Simulation summary

With MS-PBEl, we obtain for alpha-elemental tantalum an average volume per atom of 18 Å3/atom. When Ta (Im-3m) is measured, the volume is 18.01 Å³/atom (diffraction).

With r2SCAN, we obtain for H4 S2 Sc4 Se1 Te1 (C2/m, #12) a calculated E$_g$ (direct) of 1.254 eV.